Simulation summary

| Compound | Space group | Functional | Remark | Mean atomic volume [Å3/atom] | measured |
|---|---|---|---|---|---|
| anti-CdI2-type Ta2C | - | SevenNet-0 (machine-learned potential) | - | 14 | volume = 13.77 Å³/atom (293 K, diffraction) |
| SiO2 | I41/amd | rigid-ion Morse (force field) | doubtful: it relaxed to a cell whose proportions differ from the given one's by over 8% | 9 | SiO2 (P3221): volume = 12.55 Å³/atom (diffraction) |